[DFT-LDA] CuAu-ordered Ga₂PAs in P4̄m2: enthalpy of formation = -0.4 eV per atom
[DFT (PBE)] RbNaBi₂O₄ in C2: volume = 22 Å3/atom
[PET-MAD-S 1.6 (machine-learned potential)] W₂NbCN₂ in Pm (remark: without LO-TO splitting): top zone-centre optical mode = 715 cm-1
[DFT-LDA] GeSiO₄ in Cc (remark: doubtful: it includes the strain energy of another functional's geometry): enthalpy of formation = -2.4 eV per atom
[AM05] PdSi in Pnma, in the NiSi lattice: calculated bandgap energy = 0.0 eV; vs lab value: unstrained PdSi (B31, Pnma): band gap = 0 eV (a metal, no gap)
[revPBE] rock-salt PbTe: volume = 36 Å3/atom; vs lab value: volume = 33.73 Å³/atom (diffraction)
[AM05] FePt in Pm3̄m (remark: not the ground state): net spin moment = 1.7 μB per atom; vs lab value: FePt (L1_0, P4/mmm): saturation moment per atom = 1.7 μB (approximate value, magnetometry)
[PET-OMat-S (machine-learned potential)] Fe₂CoNi in P2/m: volume = 11 Å3/atom
[Tersoff (force field)] GeSi3 in Fmm2, +2% biaxial strain in the (100) plane, other dimensions held: energy relative to the unstrained structure = 9.900 meV/atom, mean in-plane stress σ∥ (positive = tensile) = 3.464 GPa
[DFT (PBE)] Cs₂AgTaS₄ in Fddd: calculated min. direct gap = 2.669 eV
[r2SCAN+SOC] SnO₂ in P4₂/nmc (remark: without LO-TO splitting): top zone-centre optical mode = 736 cm-1; vs lab value: SnO2 (rutile, P42/mnm): highest zone-centre phonon = 782 cm⁻¹ (single crystal, B2g)
[MS2] Bi₈Se₃S in P3m1, uniaxial strain ε = +2.4% along [0001]: calculated bandgap energy = 0.0 eV
[DFT (PBEsol)] tetragonal PbTiO₃, at p = 7.5 GPa: volume = 12 Å3/atom; vs lab value: PbTiO3 (P4mm) at ambient pressure: volume = 12.66 Å³/atom (90 K, diffraction)
[MACE-MPA-0 (machine-learned potential)] Pb₂TaSnO₆ in P4/mmm (remark: without LO-TO splitting): top zone-centre optical mode = 548 cm-1
[DFT (PBEsol)] HfNb₂CN₂ in P3m1: volume = 11 Å3/atom
[PET-OMat-S (machine-learned potential)] Mo₃Mn₃IrPd in Pm: volume = 14 Å3/atom
[DFT (PBEsol)] CsCl-type RbCl, uniaxial strain ε = +3.6% along [110]: min. optical phonon freq. at Γ (imag. as negative) = 76.69 cm-1, direction-averaged optical dielectric constant = 2.725; vs lab value: unstrained RbCl (Fm-3m): electronic permittivity = 2.19
[PET-OMAD-S+D3(BJ) (machine-learned potential)] Cd₂SeTe in P4̄m2, (001) plane strained biaxially by -1.6%: volume = 30 Å3/atom
[WC] lautite (CuAsS): enthalpy of formation = -0.2 eV per atom; vs lab value: formation enthalpy = -64.3 kJ/mol, or -0.222 eV per atom (at 298 K, by electromotive force measurements)
[DFT (PBE)] B₂NP in R3m, (0001) plane strained biaxially by +1.5%: energy relative to the unstrained structure = 5.943 meV/atom, mean in-plane stress σ∥ (positive = tensile) = 7.151 GPa
[DFT (PBE)] Hf₃ZrC₃As in Pmmm: enthalpy of formation = -0.8 eV per atom
[optB88-vdW] NbSiC2 in P63mc: average DOS within approximately ±0.4 eV of the Fermi level = 0.408 states/eV per atom
[DFT (PBEsol)] CsGa₇ in R3̄m, uniaxial strain ε = -1.5% along [11̄00]: volume = 23 Å3/atom; vs lab value: unstrained CsGa7 (R-3m): volume = 22.97 Å³/atom (diffraction)
[vdW-DF-C09] CrVS₄ in P6̄m2: average DOS within approximately ±0.2 eV of the Fermi level = 0.446 states/eV per atom, spin polarization P close to the Fermi level = -14.01 %, maximum local spin moment = 0.388 Bohr magnetons